crystal  symmetry  system  expt.  functional  remark  result
MnFeCo3Ni3  R-3m  +0.8% biaxial strain in the (0001) plane  -  PBEsol  -  net magnetization 1.43 μ_B/atom
tantalum pentoxide (Ta2O5)  Cmmm  -  Ta2O5 (Pmmm): volume 12.73 Å³/atom (diffraction)  AM05  -  atomic volume 13.9 A^3/atom
O6Si2Ti  C2  -  -  rigid-ion Morse (force field)  -  atomic volume 14.4 A^3/atom
zirconia (ZrO2)  C2/m  with the lattice vectors of TiO2  unstrained ZrO2 (monoclinic, P21/c): smallest direct gap 5.3 eV (electron energy loss spectroscopy)  PBEsol0  -  theoretical lowest direct bandgap 6.200 eV
CrMoN2  Cm  -  -  PBEsol  -  electronic density of states near the Fermi level (within about 0.2 eV) 0.531 states/eV per atom; average Fermi velocity 3.961 10⁵ m/s
tin nitride (Sn3N4)  P31c  -  -  PBE  -  conduction-band effective mass 0.10 m₀
LiSbSe2  Cm  +1.5% biaxial strain in the (001) plane  -  LDA  -  d_max from Sb to its first coordination shell 3.079 Å; strain perpendicular to the (001) plane -0.797 %
W2Mo2SeTe7  P3m1  -2% biaxial strain in the (0001) plane  -  rev-vdW-DF2  -  atomic volume 24.2 A^3/atom
Hf4Zr3C3N4  I4mm  -1% uniaxial strain along [100]  -  PET-MAD-S 1.6 (machine-learned potential)  -  strain energy 1.340 meV per atom; uniaxial stress (tension positive) -3.450 GPa
Cs3KAg2As2  Pm  -  -  PBE  -  E_form -0.37 eV/atom
C5GeSi4  I-4m2  -  -  LDA  -  atomic volume 10.3 A^3/atom
Al5As2Sb3  I-4m2  -  -  HSE06  -  theoretical bandgap 1.50 eV
chalcopyrite silver aluminum telluride  -  -  band gap 2.35 eV (chalcopyrite)  HSE06@PBE  -  theoretical lowest direct bandgap 1.994 eV
Y2Sc3N5  C2/m  +1.5% biaxial strain in the (001) plane  -  PBE  -  strain energy 6.470 meV per atom; average in-plane normal stress (+ tensile, − compressive) 5.611 GPa
Sb2Fe2P3Cl3  Pmm2  -  -  PBEsol  -  electronic density of states near the Fermi level (within about 0.2 eV) 0.602 states/eV per atom; spin polarization near EF -33.18 %; largest atomic spin magnetic moment 2.795 μB
Fe2MnNi3  P2/m  -  -  r2SCAN  -  net magnetization 1.90 μ_B/atom
CsGaO2  Fd-3m  -  -  PET-MAD-S 1.6 (machine-learned potential)  -  atomic volume 18.6 A^3/atom
O4TiV  I-4m2  -  -  LDA  -  electronic density of states near the Fermi level (within about 0.2 eV) 0.561 states/eV per atom; spin polarization near EF 86.81 %; largest atomic spin magnetic moment 0.691 μB
TiSi3O8  C2/m  +1.5% biaxial strain in the (010) plane  -  LDA  doubtful  conduction-band effective mass 2.15 m₀
NPSr2Tl2  Pmmm  0.5 GPa  -  PBEsol  -  atomic volume 26.8 A^3/atom
Lu2NbO8Ta  P2  -  -  PBE  -  conduction-band effective mass 3.90 m₀
AlIn5N6  Cm  +2.25% strain applied along the [100] axis  -  PBEsol  -  d_max from N to its first coordination shell 2.234 Å; average Poisson strain -0.685 %
CoGe  P63/mmc  -  -  LAK  doubtful: it includes the strain energy of another functional's geometry  relative energy E_rel (reference: P213 structure) 440.9 meV per atom
B2 RuTa  -  -  -  SCAN  -  electronic density of states near the Fermi level (within about 0.2 eV) 1.490 states/eV per atom; average Fermi velocity 3.515 10⁵ m/s
Se3TeTi2  P3m1  (0001) plane strained biaxially by +0.5%  -  PBE+D3(BJ)  -  lattice parameter a 3.510 Å; unit-cell edge length c 12.61 Å; mass density 5.681 g/cm^3; average nearest-neighbour interatomic distance 2.596 Å; d_min(Ti–first shell) 2.523 Å; d_max from Ti to its first coordination shell 2.796 Å
Ge4SiTi3  P-43m  -  -  PBE  doubtful: it includes the strain energy of another functional's geometry  E_form 0.44 eV/atom
FeMnW2  P4/mmm  with the lattice vectors of V2MnFe  -  WC  doubtful  average Fermi velocity 2.908 10⁵ m/s
cubic diamond (carbon)  -  3 GPa  C (diamond, Fd-3m) at ambient pressure: band gap 5.4 eV (298 K)  HSE06@PBE  -  theoretical bandgap 5.27 eV
F5Li2NbO  P31  -  -  SevenNet-l3i5+D3(BJ) (machine-learned potential)  -  E_form -3.00 eV/atom
sodium antimonite (NaSbO2)  P4mm  (110) plane strained biaxially by +1%  -  PBEsol  -  lowest optical-branch frequency at the BZ center (negative for an imaginary mode) 182.9 1/cm
HfTaMoC3  C2/c  -  -  PET-MAD-S 1.6 (machine-learned potential)  -  atomic volume 11.2 A^3/atom
HgSTeZn  P3m1  -  -  PBE  without LO-TO splitting  maximum zone-center phonon frequency (no LO-TO splitting) 270 1/cm